First-principles data

Within r2SCAN+rVV10, CdSn2I6 (C2/m) is found to have a unit-cell parameter a of 16.03 Å, a cell parameter along the b axis of 4.384 Å, a c lattice constant of 10.36 Å, a mass per unit volume of 5.221 g/cm3, an average nearest-neighbor distance ⟨dNN⟩ of 3.079 Å and a β (conventional cell) of 103.9 deg.
In experiments on unstrained Ba2BiSbO6 (R-3), a = 6.057, c = 14.781 Å (diffraction). Within r2SCAN, Ba2BiSbO6 (R-3) (+2% biaxial strain in the (0001) plane) is found to have a unit-cell parameter a of 6.202 Å, a c lattice constant of 14.48 Å, a mass per unit volume of 7.246 g/cm3, an average nearest-neighbor distance ⟨dNN⟩ of 2.206 Å and a lattice strain Δd/d0 of the (0001) planes of -1.726 %.
Experimentally, unstrained SrRuO3 (orthorhombic perovskite, Pnma) has a density of 6518 kg/m³. Within r2SCAN, SrRuO3 (I4/mcm) (+2% uniaxial strain along [001]) is found to have a unit-cell parameter a of 5.482 Å, a c lattice constant of 8.136 Å, a mass per unit volume of 6.430 g/cm3, an average nearest-neighbor distance ⟨dNN⟩ of 2.104 Å, a shortest O nearest-neighbour distance of 1.974 Å and a largest O–ligand distance in the first coordination shell of 2.034 Å.
ordered Sn0.4Ge0.6S0.4Te0.6 (Cm) (-0.5% uniaxial deformation along [100]) was studied in HSE06, where its unit-cell parameter a equals 7.668 Å, its cell parameter along the b axis equals 4.147 Å, its c lattice constant equals 16.96 Å, its mass per unit volume equals 5.588 g/cm3, its average nearest-neighbor distance ⟨dNN⟩ equals 2.675 Å and its shortest Ge nearest-neighbour distance equals 2.446 Å.
SrMgTiPt2 (I-4m2) was studied in r2SCAN, where its unit-cell parameter a equals 4.294 Å, its c lattice constant equals 11.46 Å, its mass per unit volume equals 8.645 g/cm3 and its average nearest-neighbor distance ⟨dNN⟩ equals 2.761 Å.
Within HSE06+D3, LaPtI (P-3m1) ((0001) biaxial strain, ε = +0.75%) is found to have a unit-cell parameter a of 4.429 Å, a c lattice constant of 11.61 Å, a mass per unit volume of 7.758 g/cm3, an average nearest-neighbor distance ⟨dNN⟩ of 2.996 Å, a shortest Pt nearest-neighbour distance of 2.692 Å and a largest Pt–ligand distance in the first coordination shell of 2.975 Å.
TiNiAl2 (P4/mmm) was studied in r2SCAN, where its unit-cell parameter a equals 2.843 Å, its c lattice constant equals 6.845 Å, its mass per unit volume equals 4.817 g/cm3 and its average nearest-neighbor distance ⟨dNN⟩ equals 2.562 Å.
Ti5In (P-62m) was studied in r2SCAN, where its unit-cell parameter a equals 5.099 Å, its c lattice constant equals 4.757 Å, its mass per unit volume equals 5.489 g/cm3, its average nearest-neighbor distance ⟨dNN⟩ equals 2.914 Å, its shortest Ti nearest-neighbour distance equals 2.904 Å and its largest Ti–ligand distance in the first coordination shell equals 2.964 Å.